Calculated properties

PdS2Cl6 (P-1, no. 2) by hybrid DFT (HSE06) => calculated lowest direct bandgap 2.86 eV
titanium vanadium oxide (TiV2O7) (Pa-3, no. 205) by r2SCAN+U => E_f -2.61 eV/atom
TlY5Te5 (Cm) by DFT (r2SCAN) => magnetization M 0.00 μB per atom
Tb2Hf2O5Se2 (I4/mmm) by DD-RSH-CAM (remark: 4f levels left out) => calculated DD-RSH-CAM minimum direct gap minus fundamental gap 0.00 eV
TiW3 (Fm-3m) by the bands' velocities (r2SCAN, with PBEsol's spin-orbit correction) => Drude plasma frequency from r2SCAN, SOC-corrected where applicable 7.16 eV
AgMg2InSe4 (Pmn21) by TASK => calculated difference between the minimum direct gap and the fundamental gap with the TASK functional 0.00 eV
yttrium indium nitride (YInN2) (Pmma, no. 51) by a model fitted to full electron-phonon transport (PBEsol, on bands fitted to HSE06's) => n-type PF_max (averaged over directions, model fitted to full electron-phonon matrix elements) 4.8 μW/(cm K²)
intermetallic NaInSn2 (P2_12_12_1, no. 19) by phonons at Γ and the response to a field (r2SCAN+rVV10) => total (electronic + ionic) dielectric constant passed to AMSET 26.4, effective polar phonon frequency in energy units 11 meV
(CH8N5)(C4N5) (P2_1, no. 4) by DFT (r2SCAN) => volume 10.5 Å³/atom; vs experiment: volume 10.50 Å³/atom (200 K, diffraction)
delta′-dititanium nitride (I4_1/amd, no. 141) by DFT (r2SCAN) => r2SCAN resistivity of a square wire of width 8 nm at room temperature, including any spin-orbit correction 50.6 μΩ-cm, electron Drude lifetime τ_D at room temperature from r2SCAN, with spin–orbit correction if any 13.4 fs, r2SCAN Ziman electron-phonon resistivity at 77 K, SOC-corrected where applicable 3.97 μΩ-cm, Drude plasma frequency from r2SCAN, SOC-corrected where applicable 3.09 eV, d ln ρ_e-ph/dT at room temperature (r2SCAN, SOC-corrected where applicable) 0.418 % per K, maximum-to-minimum directional resistivity ratio from r2SCAN with any spin-orbit coupling correction 1.30
intermetallic ScMo2 (Fd-3m, no. 227) by phonons alone in r2SCAN, at 300 K => mean free path of conduction electrons at room temperature with the r2SCAN meta-GGA 3.6 nm
inverse perovskite Ba3GeO (Pnma, no. 62) by DFT (r2SCAN) => r2SCAN-BTE κ_l ∥ a at room temperature 1.05 W/(m·K), κ_lat,b (300 K, BTE, r2SCAN) 1.11 W/(m·K), c-axis κ_lat at room temperature from first-principles Boltzmann transport (r²SCAN) 1.15 W/(m·K), MFP below which phonons contribute 50% of κ_lat at room temperature (r²SCAN, BTE) 9.4 nm, directionally averaged lattice thermal conductivity κ_l at room temperature for a monoisotopic composition (Peierls–Boltzmann equation, r2SCAN) 1.11 W/(m·K), relative weight of four-phonon processes in the scattering of heat-conducting phonons at room temperature (r2SCAN Boltzmann transport) 10.8 %; vs experiment: thermal conductivity 0.77 W/(m K) (polycrystal, 80.4% dense, 300 K, less the electrons' part, laser flash)
(110) intermetallic HfTaTc2 surface (Fm-3m, no. 225) by DFT (r2SCAN) => work function φ 4.45 eV
indium aluminum nitride (InAl2N3) (Cmc2_1, no. 36) by r2SCANh => calculated lowest direct bandgap 3.49 eV, calculated energy gap including spin-orbit interaction 3.49 eV, mass density 4.95 g/cm^3, energy relative to competing phases 8 meV per atom
LaMoO3 (Pnma), temperature: 300, mass of: La, mass: 88.9 by Boltzmann equation in the hybrid HSE06, with La's mass set to 88.9 (remark: without scattering by spins) => lattice thermal conductivity along the b axis at room temperature from the Boltzmann transport equation in HSE06 with the atomic mass of one element changed 4.96 W/(m·K), HSE06 phonon thermal conductivity in the c direction at room temperature from the Boltzmann transport equation with the mass of one atomic species changed 5.78 W/(m·K)
Ca2Al2O5 (dicalcium aluminate) (Ima2, no. 46) by a fit to the RPA's screening (on r2SCAN's bands) => range-separation parameter μ 1.44 Å⁻¹
InTe (indium monotelluride) (P6_3/mmc, no. 194), temperature: 300, bands: hse06, carriers: electrons, doping: 19 by perturbation theory (r2SCAN) => ion-clamped dielectric constant passed to AMSET 8.3
(010) Ge5Te6 surface (C2/c, no. 15) by DFT (r2SCAN) => surface energy 0.09 J m⁻²
magnesium cadmium selenide (MgCdSe2) (P-4m2, no. 115) by a fit to the RPA's screening (on r2SCAN's bands) => range-separation parameter μ 1.16 Å⁻¹
strontium niobium oxide (SrNb6O16) (Amm2, no. 38) by DFT (r2SCAN) => mass density 5.04 g/cm^3, energy relative to competing phases 19 meV per atom, cohesive energy E_c 6.70 eV/atom
intermetallic Fe3Pt (Fm-3m, no. 225) by DFT (r2SCAN) => magnetization M 2.35 μB per atom; vs experiment: Fe3Pt (Cu3Au (L1_2) type, ordered, Pm-3m): saturation moment per atom 2.2 μB (extrapolated to 0 K, magnetization)
copper cadmium aluminum sulfide (CuCdAlS3) (C222_1, no. 20), (010) surface plane by DFT (r2SCAN) => surface energy 0.51 J m⁻²
gallium aluminum antimonide (GaAlSb2) (P-4m2, no. 115) by hybrid DFT (HSE06) => HSE06 Fermi surface complexity factor for electrons 2.1, HSE06 conduction-band effective mass in the light-mass direction 0.14 m_e, m_e* (HSE06, heaviest direction) 0.15 m_e, smallest HSE06-calculated vertical energy difference between the electron band and the next band near the CB edge 0.52 eV, assured Fermi surface complexity factor for electrons from HSE06 2.1, assured m*_DOS,e (HSE06) 0.24 m_e
Mg2NF (I4_1/amd, no. 141) by optB86b-vdW => magnetization M 0.00 μB per atom
Nb4MoMn (P4/mmm) by DFT (r2SCAN) => mass density 8.84 g/cm^3, energy relative to competing phases 48 meV per atom, cohesive energy E_c 5.78 eV/atom, Fermi-level density of states 0.59 per eV per atom
Ga2Si4O11 (P-1, no. 2) by a fit to the RPA's screening (on r2SCAN's bands) => range-separation parameter μ 1.36 Å⁻¹
HgBeSe2 (I-42d) by AMSET without the carriers' screening of phonons (r2SCAN's bands fitted to HSE06's, with spin-orbit coupling) => AMSET-calculated hole mobility μ_h at 600 K 9 cm² V⁻¹ s⁻¹, maximum p-type power factor at 600 K from AMSET 7.9 μW/(cm K²), thermoelectric power from AMSET for 10¹⁹ holes/cm³ at 600 K 409 uV/K, peak p-type ZT at 600 K with an assumed lattice thermal conductivity 0.34, hole drift mobility along the second-best axis at T = 600 K from AMSET 8 cm² V⁻¹ s⁻¹, Fröhlich scattering rate for holes in the pristine material at 600 K 262.4 per ps
intermetallic Y3Ni4Zn2 (Amm2, no. 38), compare: mixture by DFT-LDA => V_LDA 16.01 Å³/atom, LDA formation energy -0.437 eV/atom
(0001) intermetallic BaSn2 surface (P-3m1, no. 164) by r2SCAN+rVV10 => work function φ 1.70 eV
mercury beryllium sulfide (HgBeS2) (I-42d, no. 122), temperature: 300, carriers: holes, doping: 19 by DFT (r2SCAN) => effective polar phonon frequency in energy units 24 meV, input longitudinal modulus for the AMSET calculation 123 GPa
Ca3(AsO4)2 (tricalcium arsenate) (P2_1/c, no. 14) by BSE on r2SCAN => linear dichroism in O K-edge XAS 5.00 Mb, BSE depth of the lowest-energy O K-edge XAS peak below the CBM 2.1 eV
holmium platinum boride (Ho2Pt6B) (R-3m, no. 166), (0001) surface plane by DFT (r2SCAN) => surface energy 1.22 J m⁻²